DFT (r2SCAN) gives Mg2Cd2HgTe5 (Imm2) (+1.6% biaxial strain in the (100) plane) a softest optical mode frequency at q = 0 (negative if unstable) of 23.87 1/cm, an orientationally averaged electronic relative permittivity εr,∞ of 7.000 and a long-wavelength refractive index n∞ averaged over polarisation directions of 2.646.
DFT (r2SCAN) gives barium trisulfide (P-42_1m) a cell volume per atom of 25.1 A^3/atom. When BaS3 (P21212) is measured, the volume is 24.16 Å³/atom (diffraction).
r2SCAN+rVV10 gives Sr2CrNbO6 (C2/m) (remark: not the ground state; doubtful: it includes the strain energy of another functional's geometry) an enthalpy of formation of -3.15 eV atom⁻¹.
DFT (r2SCAN) predicts that SrRh2As2 (I4/mmm) (+3.6% uniaxial strain along [001]) (remark: without LO-TO splitting) has an ω_max(Γ) of 251 1/cm.
PET-OMAD-S+D3(BJ) (machine-learned potential) gives 2H-tungsten diselenide (+3.6% shear strain between [11-20] and [1-100]) a softest optical mode frequency at q = 0 (negative if unstable) of 28.27 1/cm.
PET-OMat-S (machine-learned potential) predicts that Ba4SbAs (P4/mmm) has a cell volume per atom of 44.1 A^3/atom.
optB88-vdW predicts that GaAl3AsSb3 (P3m1) (-1.2% uniaxial strain along [0001]) has a cell volume per atom of 28.9 A^3/atom.
PET-OMat-S (machine-learned potential) gives TiRhAg (C2/c) an isotropic shear modulus μ (Hill approximation) of 30.88 GPa, a Young's modulus E in the Hill approximation of 86.79 GPa, a Poisson's ratio (Hill) of 0.405, a longitudinal acoustic velocity (polycrystalline average) of 4.632 km/s, a polycrystalline transverse sound velocity of 1.848 km/s and a Debye temperature ΘD from the average sound velocity of 248.2 K.